Simulation summary

formula & space group & method & result & experiment \\
\hline
carbon dioxide-I & - & HSE06+D3 & calculated minimum direct band gap 8.63 eV; ρ 1.61 g cm⁻³; ΔE vs. competing phases -207 meV/atom & density 1.627 g/cm³ (solid, 143 K) \\
barium magnesium tetrafluoride & Cmc2$_{1}$, #36 & HSE & calculated minimum direct band gap 9.34 eV & optical gap 9.5 eV (absorption onset from transmission and excitation spectra) \\
RbZnInAs2 & Pnma & HSE06+D3 & calculated minimum direct band gap 0.84 eV; ρ 5.59 g cm⁻³; ΔE vs. competing phases -37 meV/atom & - \\
B1 Cl1 Cu2 Se3 Zn1 & Pmn2$_{1}$, #31 & HSE & calculated minimum direct band gap 2.16 eV & - \\
Bi3 K2 Rb1 S6 & P-3m1, #164 & HSE & calculated minimum direct band gap 2.45 eV & - \\
Pt2 S1 Se1 & P-4m2, #115 & r²SCAN & calculated minimum direct band gap 0.53 eV & - \\
B2 Ge1 O5 & P2$_{1}$/c, #14 & HSE & calculated minimum direct band gap 5.74 eV; calculated band gap in the presence of spin-orbit coupling 5.71 eV; ρ 3.95 g cm⁻³; ΔE vs. competing phases 134 meV/atom & - \\
Sr2Sb2O7 & Imma & HSE & calculated minimum direct band gap 3.67 eV & - \\